DFT results

formula  symmetry  system  theory  remark  result  measured
NaLi3N12  C2/m  -  r2SCAN  -  computed band gap Eg 4.22 eV  -
rutile GeO2 (1 0 0) surface  P4_2/mnm  11.1 Å film  r2SCAN  -  γ_surf 1.23 J/m2  -
Ag4 Pd3 (1 0 0) surface  Immm  7.0 Å film  r2SCAN  -  γ_surf 1.37 J/m2  -
As2 Co1 O6  P-31m  -  LDA+U  not the ground state  maximum site-projected spin moment 2.756 μB  ordered moment 2.66 μB (for Co, low-temperature neutron powder diffraction)
Rb2MgFeH6  P-3m1  -  HSE12s  -  computed band gap Eg 4.41 eV  -
ScAlGe  Cmcm  (100) surface, 7.9 Å film  mBEEF  -  computed band gap Eg 0.00 eV  -
Nb2VWC3  R3m  -  HSE06  -  N(E) within ~0.2 eV of EF 0.229 states/eV per atom  -
Ag3In  P63/mmc  (10-10) surface, 10.2 Å film  PBEsol  -  γ_surf 0.85 J/m2  -
Mg4 Zn3  P6/mmm  In atom occupying a Mg lattice site (14-fold site), 1 in 24  HSE06  -  N(E) within ~0.4 eV of EF 0.275 states/eV per atom  -
wurtzite MgSe  P6_3mc  Zr atom occupying a Mg lattice site, 1 in 36  HSE06  -  computed widest band gap in the vicinity of the Fermi level 2.843 eV; computed E_gap (HOMO-LUMO) 0.749 eV; net magnetic moment of the simulation cell (spin only) 2 μB; maximum site-projected spin moment 1.250 μB  undoped MgSe (zinc blende, F-43m): band gap 4.05 eV (300 K)
Cl5 Cs4 Tl1  I4  neutral Tl self-interstitial, 40-atom cell  r2SCAN+D4  -  computed widest band gap in the vicinity of the Fermi level 2.346 eV; computed E_gap (HOMO-LUMO) 1.012 eV  -
CuInHf2O6  R3  neutral Hf vacancy (site 1 of 2), 40-atom cell, from the pure elements  PET-OMat-S+D3(BJ) (machine-learned potential)  -  defect formation energy 9.86 eV  -
Au3 Sr7  P6_3mc  neutral missing Sr atom (site 2 of 3), 40-atom cell  HSEsol  -  N(E) within ~0.4 eV of EF 0.630 states/eV per atom  -
Ge1 Ni14 V1  P4/mmm  neutral missing Ni atom (site 3 of 5), 32-atom cell, from the pure elements  mBEEF  doubtful: it includes the strain energy of another functional's geometry  defect formation energy 1.60 eV  -
Ag4 Al5 Ni1  Pm  neutral missing Al atom (site 4 of 5), 40-atom cell, from the pure elements  r2SCAN  doubtful: it includes the strain energy of another functional's geometry  defect formation energy 0.60 eV  -
Ba3CrN3  P63/m  -  WC  -  N(E) within ~0.4 eV of EF 0.223 states/eV per atom  -
Ag2 Al7 Ca3  R-3m  neutral interstitial C atom, 48-atom cell, from the pure elements  PBEsol  -  defect formation energy 1.85 eV  -
C5 Si4 Ti1  I-4  neutral Si-on-C antisite defect (next to 4 Si), 40-atom cell  PBEsol+DMFT  -  largest paramagnetic-state d-shell local moment at long times 0.048 μB; largest instantaneous d-electron local moment 1.412 μB  -
Hf1 In4 Zr5  P4/mmm  -  PBEsol  -  N(E) within ~0.2 eV of EF 0.793 states/eV per atom; G_VRH 47.47 GPa; isotropic Young's modulus in the Voigt–Reuss–Hill (VRH) scheme 123.5 GPa; elastic stiffness constant C11 168.5 GPa; elastic stiffness constant C12 57.49 GPa; elastic stiffness constant C13 84.11 GPa  -
Al2 S3  C2/m  neutral Al-on-S antisite defect (site 3 of 3), 60-atom cell, Al-rich  r2SCAN  -  defect formation energy 2.35 eV  -
half-Heusler NbCoGe (1 1 0) surface  -  10.0 Å film  HSE06  -  CBM depth below vacuum 4.05 eV  -
InAlPSb  Cm  -  r2SCAN  -  density ρ 4.497 g cm⁻³; average nearest-neighbor distance 2.534 Å; lattice constant a 15.58 Å; b-axis lattice constant 4.252 Å; c-axis lattice parameter 7.364 Å; β (conventional cell) 116.9 °  -
Hf1 N1 Nb2 (1 0 0) surface  P4/nmm  8.1 Å film  mBEEF  -  N(E) within ~0.2 eV of EF 0.764 states/eV per atom  -
Ca2 In1 Pd1 Pt1  C2  -  r2SCAN+SOC  doubtful: it includes the strain energy of another functional's geometry  formation energy from the elements -0.86 eV/atom  -